First-principles data

orthorhombic Al₆W₂Nb (space group C222, #21) | OFR2 | volume 15.5 Å³ per atom
La2YScGa4 (space group P4/mmm) | PBEsol | volume 22.7 Å³ per atom
tetragonal In₂NaAgTe₄ (space group I-4, #82) | PBEsol | volume 35.3 Å³ per atom
orthorhombic In₃Rh (space group Cmcm, #63), at p = 4 GPa | PBEsol | volume 19.5 Å³ per atom
tetragonal GaPd₂Pt (space group P4/mmm, #123) | rMS-RPBEl | volume 14.6 Å³ per atom
cubic Cs₆TeSO₈F₂ (space group F-43m, #216), +3% equibiaxial strain in (111) | HSE06 | volume 26.2 Å³ per atom
trigonal Hg₃PbSSe₃ (space group P3m1, #156), -4.5% equibiaxial strain in (0001) | PET-MAD-S 1.6+D3(BJ) (machine-learned potential) | volume 28.9 Å³ per atom
trigonal Al₆Cu₂NiPt (space group P3m1, #156) | PET-OMat-S (machine-learned potential) | volume 15.0 Å³ per atom
tetragonal Mn₅SeTe₄ (space group I-4m2, #119) | r2SCAN (remark: not the ground state) | volume 31.0 Å³ per atom
orthorhombic SnCdAg₂SSe₃ (space group Amm2, #38) | PBEsol | volume 26.4 Å³ per atom
D019 Fe₃Ge (space group P6₃/mmc, #194) | BEEF-vdW | volume 12.2 Å³ per atom; vs lab value: volume 12.21 Å³/atom (diffraction)
orthorhombic Mo₄TaTi (space group Cmmm, #65) | r2SCAN | volume 16.1 Å³ per atom
cubic ZnCa₃O (space group Pm-3m, #221), -2% equibiaxial strain in (110) | BEEF-vdW | volume 22.5 Å³ per atom
SmAuO3 (space group Pm-3m) | TM | volume 13.6 Å³ per atom
GaAl7As8 (space group Pmm2) | GFN1-xTB (tight binding) | volume 22.0 Å³ per atom
CsInBiH (space group P3m1), -1% biaxial strain in the (0001) plane | BLYP | volume 37.5 Å³ per atom